DFT-PBEsol predicts that NbPO₅ (P4/nmm) has a lattice parameter a of 6.445 Å and a length of lattice vector c of 4.059 Å.
DFT-PBEsol predicts that the Ni_Co defect in B2 AlCo (6.25% Ni doping) has a lattice parameter a of 2.826 Å, a mean distance between the dopant and its 8 nearest neighbours of 2.461 Å and a relative change in volume per atom of 0.351 %.
DFT-PBEsol predicts that the W_Ti defect in TiHf₂CN₂ (I4mm) (on 1 of 5 sublattice sites) has a lattice parameter a of 3.158 Å, a length of lattice vector c of 13.35 Å, a mean distance between the dopant and its 6 nearest neighbours of 2.238 Å and a relative change in volume per atom of 0.151 %.
DFT-PBE predicts that P substituting for C (site 1 of 3) in Ta4VC5 (R-3m) (6.67% P) has a lattice parameter a of 3.168 Å, a length of lattice vector c of 38.61 Å, a mean distance between the dopant and its 6 nearest neighbours of 2.451 Å and a relative change in volume per atom of 3.360 %.
PBE+D3(BJ) gives the Cl_Se defect (site 2 of 3) in ordered WS₀.₅Se₁.₅ (C2/m) (8.33% Cl doping) a lattice parameter a of 25.84 Å, a lattice parameter b of 3.233 Å, a length of lattice vector c of 5.598 Å, a mean distance between the dopant and its 3 nearest neighbours of 2.510 Å and a relative change in volume per atom of -1.064 %.
DFT-r2SCAN gives Tl3AsSe3 (R3m) a lattice parameter a of 10.08 Å and a length of lattice vector c of 7.200 Å. In the lab, it shows a = 9.87, c = 7.094 Å (single crystal, single-crystal X-ray diffraction).
DFT-r2SCAN predicts that the Sn_As defect in ordered ThAs₀.₂₅P₀.₇₅ (Im3̄m) (on 1 of 4 sublattice sites) has a lattice parameter a of 7.197 Å, a mean distance between the dopant and its 8 nearest neighbours of 3.178 Å and a relative change in volume per atom of 1.490 %.
DFT-PBE predicts that Pd substituting for Ni in C15 HfNi2 (Fd-3m) (1 in 16) has a lattice parameter a of 6.960 Å, a mean distance between the dopant and its 6 nearest neighbours of 2.527 Å and a relative change in volume per atom of 1.693 %.
DFT-PBEsol predicts that a 2D slab of SbTaSe₄ has a lattice parameter a of 3.508 Å, a lattice parameter b of 6.606 Å, an average nearest-neighbor distance of 2.602 Å, a thickness d from the bottommost to the topmost atom of 3.379 Å and a mean Sb–neighbor distance (6 nearest neighbors) of 2.837 Å.
DFT-PBEsol predicts that the Sn_Sb defect (site 1 of 3) in a sheet of BiSb₃Se₂Te₄ (on 1 of 6 sublattice sites) has a lattice parameter a of 4.172 Å, a lattice parameter b of 7.244 Å, a thickness d from the bottommost to the topmost atom of 7.063 Å, a mean distance between the dopant and its 6 nearest neighbours of 2.958 Å and a relative change in area per atom of 0.083 %.
DFT-PBE gives the Zn_Al defect (site 3 of 3) in Al₃GaN₃P (P3m1) (8.33% Zn doping) a lattice parameter a of 3.278 Å, a length of lattice vector c of 11.05 Å, a mean distance between the dopant and its 3 nearest neighbours of 2.072 Å and a relative change in volume per atom of 0.159 %.
DFT-PBEsol gives the Ga_Si defect in CoSi₂ (I4/mmm) (doped at 1 in 16, biaxially strained by +1% in the (001) plane) a lattice parameter a of 3.804 Å, a length of lattice vector c of 5.274 Å, a mean distance between the dopant and its 4 nearest neighbours of 2.367 Å and a relative change in volume per atom of 0.677 %.
DFT-PBE predicts that τ-boride Co₂₁Zr₂B₆ has a lattice parameter a of 10.56 Å. Experimentally, it has a = 10.582 Å (Cr23C6 type (tau)).
PBE+D3(BJ) gives the P_Se defect (site 1 of 2) in Pt₂SSe₂Te (Pm) (on 1 of 8 sublattice sites) a lattice parameter a of 4.887 Å, a lattice parameter b of 3.787 Å, a length of lattice vector c of 6.553 Å, a mean distance between the dopant and its 3 nearest neighbours of 2.442 Å and a relative change in volume per atom of -1.181 %.
DFT-PBE gives Te substituting for Cl (next to 6 K) in CsK5Cl6 (C2/m) (5.56% Te) a lattice parameter a of 15.38 Å, a lattice parameter b of 4.627 Å, a length of lattice vector c of 13.09 Å, a mean distance between the dopant and its 6 nearest neighbours of 3.428 Å and a relative change in volume per atom of 2.561 %.
DFT-r2SCAN predicts that CoThSi₃ (I4mm) has a lattice parameter a of 4.159 Å and a length of lattice vector c of 9.438 Å.
DFT-PBE predicts that the F_N defect (site 2 of 4) in Nb₆TaN₇ (P6̄m2) (4.76% F doping) has a lattice parameter a of 2.961 Å, a length of lattice vector c of 20.33 Å, a mean distance between the dopant and its 6 nearest neighbours of 2.341 Å and a relative change in volume per atom of 0.835 %.
DFT-PBE gives the N_O defect (5-fold site) in MnCaO₃ (Pnma) (4.17% N doping) (remark: not the ground state) a lattice parameter a of 5.364 Å, a lattice parameter b of 7.502 Å, a length of lattice vector c of 5.302 Å, a mean distance between the dopant and its 2 nearest neighbours of 1.825 Å and a relative change in volume per atom of 0.386 %.
DFT (LDA) gives the Ge_P defect in Al₃PAs₂ (Imm2) (on 1 of 5 sublattice sites) a lattice parameter a of 3.955 Å, a lattice parameter b of 11.80 Å, a length of lattice vector c of 5.607 Å, a mean distance between the dopant and its 4 nearest neighbours of 2.430 Å and a relative change in volume per atom of 1.067 %.
rev-vdW-DF2 predicts that the Sb_Te defect (next to 3 Mo) in MoTiTe₄ (P6̄m2) (25% Sb-doped, under +1.5% (0001) epitaxial strain) has a lattice parameter a of 3.691 Å, a length of lattice vector c of 13.38 Å, a mean distance between the dopant and its 3 nearest neighbours of 2.756 Å and a relative change in volume per atom of -1.730 %.
DFT-PBE predicts that Hf₂Si₂PI (P4mm) has a lattice parameter a of 3.582 Å and a length of lattice vector c of 9.367 Å.
DFT-PBEsol gives the N_O defect (next to 2 Al and 2 In) in AlInO₃ (R32) (16.7% N doping) a lattice parameter a of 5.220 Å, a length of lattice vector c of 13.57 Å, a mean distance between the dopant and its 4 nearest neighbours of 2.062 Å and a relative change in volume per atom of 1.701 %.
DFT-PBEsol predicts that Sc substituting for Ta in HfTaC2 (R-3m) (14.3% Sc) has a lattice parameter a of 3.198 Å, a length of lattice vector c of 15.71 Å, a mean distance between the dopant and its 6 nearest neighbours of 2.277 Å and a relative change in volume per atom of 0.613 %.
DFT-r2SCAN gives Al₃GaPSb₂As (Pm) a lattice parameter a of 6.808 Å, a lattice parameter b of 4.132 Å and a length of lattice vector c of 7.169 Å.
DFT-r2SCAN gives Cd substituting for Al (site 3 of 7) in GaAl7As4Sb4 (Cm) (14.3% Cd) a lattice parameter a of 29.05 Å, a lattice parameter b of 4.131 Å, a length of lattice vector c of 7.288 Å, a mean distance between the dopant and its 4 nearest neighbours of 2.721 Å and a relative change in volume per atom of 1.675 %.
DFT-PBEsol predicts that Sn₂CSi₅ (Cm) has a lattice parameter a of 7.667 Å, a lattice parameter b of 7.936 Å, a length of lattice vector c of 5.208 Å, a crystallographic density Dx of 4.090 g cm⁻³, an average nearest-neighbor distance of 2.171 Å and a mean C–neighbor distance (4 nearest neighbors) of 2.040 Å.
r²SCAN+D3(BJ) predicts that Sb substituting for Te in HfZrSe3Te (P3m1) (1 in 4) has a lattice parameter a of 3.790 Å, a length of lattice vector c of 12.74 Å, a mean distance between the dopant and its 3 nearest neighbours of 2.936 Å and a relative change in volume per atom of -0.762 %.
DFT-PBEsol gives Si2P2S (Cmc21) a lattice parameter a of 10.59 Å, a lattice parameter b of 6.263 Å, a length of lattice vector c of 5.902 Å, a crystallographic density Dx of 2.549 g cm⁻³, an average nearest-neighbor distance of 2.198 Å and a minimum atomic pair distance r_min of 2.164 Å.
PBE+D3(BJ) gives the Br_Se defect (next to 3 Hf) in ZrHfS₂Se₂ (P3m1) (on 1 of 8 sublattice sites) a lattice parameter a of 3.657 Å, a length of lattice vector c of 11.88 Å, a mean distance between the dopant and its 3 nearest neighbours of 2.770 Å and a relative change in volume per atom of -0.213 %.
DFT (LDA) predicts that W₂NbCN₂ (P6̄m2) has a lattice parameter a of 2.888 Å and a length of lattice vector c of 8.471 Å.
DFT-r2SCAN gives Y substituting for Mg (site 1 of 2) in MgZnO2 (Cm) (1 in 9) a lattice parameter a of 5.706 Å, a lattice parameter b of 9.873 Å, a length of lattice vector c of 5.211 Å, a mean distance between the dopant and its 4 nearest neighbours of 2.141 Å and a relative change in volume per atom of 3.493 %.
PBE+D3(BJ) predicts that InSbTe₃ (R3m) has a lattice parameter a of 4.276 Å, a length of lattice vector c of 29.16 Å, a crystallographic density Dx of 6.680 g cm⁻³, an average nearest-neighbor distance of 2.985 Å and a mean layer spacing of 9.721 Å.